When TaSi5C3Ge3 (space group Cm) is calculated with SevenNet-0 (machine-learned potential), the shear modulus (Hill average) is 35.21 GPa, the Young's modulus (Hill average) is 95.42 GPa, the Poisson's ratio (Hill average) is 0.355, the longitudinal speed of sound in a polycrystal is 5.468 km/s, the transverse speed of sound in a polycrystal is 2.591 km/s and the elastic Debye temperature is 350.5 K. We ran DFT (LDA) on B2 NiGa (space group Pm-3m) and found that its density of states within about 0.2 eV of the Fermi level is 0.464 states/eV per atom and its mean Fermi velocity is 6.610 10⁵ m/s. We ran DFT-PBEsol on LaY2 (space group P-6m2) (+1.2% uniaxial strain along [11-20]) and found that its lattice constant c is 17.17 Å, its density is 5.382 g/cm³, its mean distance to the nearest neighbour is 3.519 Å, its shortest distance from Y to its first shell of neighbours is 3.468 Å, its longest distance from Y to its first shell of neighbours is 3.652 Å and its mean transverse strain is -0.286 %. When Ta3NbS10 (space group Pmm2) is calculated with DFT-PBE, the density of states within about 0.4 eV of the Fermi level is 0.337 states/eV per atom. We ran DFT-PBEsol on B20 MnSi (space group P213) (+1.6% uniaxial strain along [111], other dimensions held) and found that its mean distance to the nearest neighbour is 2.270 Å, its shortest distance from Si to its first shell of neighbours is 2.264 Å and its longest distance from Si to its first shell of neighbours is 2.805 Å. In experiments on MoSSe (P3m1), a = 3.25 Å (film, 1 layer, 13 K, STM height profile). We ran PBE+D3(BJ) on MoSSe (space group P3m1) (+3% biaxial strain in the (0001) plane) and found that its lattice constant a is 3.306 Å, its lattice constant c is 24.52 Å, its density is 5.925 g/cm³, its mean distance to the nearest neighbour is 2.475 Å, its shortest distance from Se to its first shell of neighbours is 2.532 Å and its longest distance from Se to its first shell of neighbours is 2.540 Å. We ran LAK on Ti3Ag (space group Pm-3n) and found that its formation energy is 0.2 eV/atom. When MgCd3Zn4O8 (space group Pm) is calculated with DFT-PBEsol, the formation energy is -1.4 eV/atom. We ran DFT-PBEsol on GeSiO4 (space group P2) (-1.5% uniaxial strain along [001]) (remark: without LO-TO splitting) and found that its highest zone-center phonon frequency is 1084 cm-1. We ran vdW-DF-cx on SrTi3O6 (space group P4/mmm) and found that its net magnetic moment is 0.2 μB/atom. We ran DFT-r2SCAN on CdZn2S3 (space group P3m1) (-1.2% uniaxial strain along [1-100]) and found that its mean transverse strain is 0.376 %. We ran SevenNet-0 (machine-learned potential) on hexagonal close-packed Pd and found that its lowest optical phonon at the zone centre (negative if imaginary) is 77.38 cm⁻¹.